Calculated properties

PBEsol+DMFT predicts that the (001) facet of hafnium titanium germanide HfTiGe in I4/mmm, #139 (22.1 Å film) has a largest paramagnetic-state d-shell local moment at long times of 0.329 μ_B, a largest instantaneous d-shell moment m_inst of 1.663 μ_B and a m*/m_band of 1.201.
MACE-MPA-0 (machine-learned potential) gives intermetallic Fe₂PtNi₅ in Pbam, #55 a G_VRH of 98.21 GPa, an aggregate Young's modulus Y (VRH) of 255.6 GPa, a highest Gamma-point phonon wavenumber of the calculated cell of 255.6 cm-1, a VRH Poisson's ratio of 0.301, a polycrystalline longitudinal elastic wave velocity v_l of 5.728 km s⁻¹ and a S-wave velocity of the polycrystalline material of 3.056 km s⁻¹.
r2SCAN predicts that intermetallic Ru₃Co₂Ni₂ (0001) in R3̄m, #166 (14.3 Å film) has a N(E) within ~0.2 eV of E_F of 1.096 states/eV per atom, a spin polarization near the Fermi level of -2.04 % and a maximum local spin moment of 1.989 μ_B.
r2SCAN+rVV10 gives V_Te× (site 1 of 4) in SnGe₆Se₃Te₄ in Cm, #8 (42-atom cell) an average outward displacement of the defect's nearest neighbors of -0.327 Å and a maximum atomic displacement in the host lattice of 0.689 Å.
r2SCAN predicts that the (110) surface of TiTaIr2 in P4/mmm (10.2 Å film) has an avg. NN distance r_NN of 2.633 Å, a film thickness (nucleus to nucleus) of 8.796 Å and a shortest interatomic distance of 2.516 Å.
SCAN+rVV10 gives the (110) surface of CuSnSbSe3 in P21/m (10.7 Å film) a valence band maximum below the vacuum level of 4.84 eV.
HSE06 gives the potassium sodium yttrium chloride KNa₂YCl₆ in R3̄, #148 a m_e* of 0.48 m₀.
HSE06 predicts that the (001) facet of potassium tungsten sulfide K₃WS₄ in I4̄3m, #217 (11.4 Å film) (remark: doubtful) has a N(E) within ~0.2 eV of E_F of 0.559 states/eV per atom.
HSE06 gives the (11-20) surface of Cd4ZnO5 in R3m (3.5 Å film) a calculated lowest direct band-gap energy E_dir of 2.327 eV. Experimentally, Cd0.8Zn0.2O (alloy, Fm-3m) has an optical gap of 2.52 eV (film, Optical gap).
DD-r2SCANH gives Li_In in thortveitite-type indium pyrosilicate (1 in 6) a calculated largest gap near E_F of 3.574 eV, a calculated energy gap between occupied and unoccupied states of 1.636 eV, a total spin moment m_s of the cell of 2 μ_B and a maximum local spin moment of 0.664 μ_B.
r2SCAN predicts that Nb_Zr in intermetallic ZrPdNiSn in F4̄3m, #216 (1 in 8) (remark: doubtful) has a substitution energy of 1.39 eV.
HSE06+D3(BJ) gives Zn_Ta in TaS₂ (tantalum disulphide) in R3̄m, #166 (12.5% Zn) (remark: doubtful) a N(E) within ~0.4 eV of E_F of 0.278 states/eV per atom.
LDA (VWN) gives intermetallic TaPd (110) in P4/mmm, #123 (3.9 Å film) a N(E) within ~0.2 eV of E_F of 1.058 states/eV per atom.
HSE12 gives a film with its surfaces parallel to the (010) planes of rubidium cobalt oxide RbCo₃O₆ (about 13 Å thick (on the ordered crystal's own axes)) a net spin moment of 0.35 Bohr magnetons per atom.
DD-RSH-CAM gives CrPS4 in C2/m a calculated largest gap near E_F of 2.422 eV, a calculated energy gap between occupied and unoccupied states of 2.422 eV and a maximum local spin moment of 3.016 μ_B. Measurements on it find an optical gap of 1.4 eV (optical absorption edge) and an ordered moment of 2.8 μB (for Cr, give or take 0.1, at 3 K, by neutron diffraction, on a powder).
HSE06 predicts that In₇N₃P₃As in Cm, #8 has a N(E) within ~0.4 eV of E_F of 0.027 states/eV per atom.
HSEsol gives the palladium selenide Pd₅Se₈ in I4̄m2, #119 a N(E) within ~0.4 eV of E_F of 0.236 states/eV per atom.
r2SCAN predicts that LaRhAsO in P4/nmm, #129 has an a of 4.112 Å and a lattice parameter c of 8.625 Å. As measured, it has a = 4.123 Å.
r2SCAN predicts that Sb_Ge in hafnium germanide Hf₅Ge₃ in P6₃/mcm, #193 (1 in 12) has an a of 7.991 Å, a lattice parameter c of 5.548 Å, a ⟨d_NN⟩ (dopant site, 11-fold coordination) of 2.980 Å and a change in cell volume per atom of 1.234 %.
MACE-MPA-0 (machine-learned potential) gives intermetallic Nb₃V₅Pd in Imm2, #44 a bulk modulus B of 176 GPa.
r2SCAN+rVV10 gives Hg₂SSe in I4̄2d, #122 a cell volume per atom of 27.2 Å³ per atom.
PBEsol predicts that a (10-10) film of Rb2LiCrI6 (about 14 Å thick (on the ordered crystal's own axes)) has a maximum local spin moment of 3.030 μ_B.
PBEsol+DMFT predicts that RhCo8 in I4/mmm has a largest paramagnetic-state d-shell local moment at long times of 0.702 μ_B, a largest instantaneous d-shell moment m_inst of 1.614 μ_B and a m*/m_band of 2.079.
HSE12 gives P_Bi in Bi₂Se₃O₁₀ in C2/c, #15 (1 in 4) a calculated largest gap near E_F of 5.087 eV and a calculated energy gap between occupied and unoccupied states of 5.087 eV.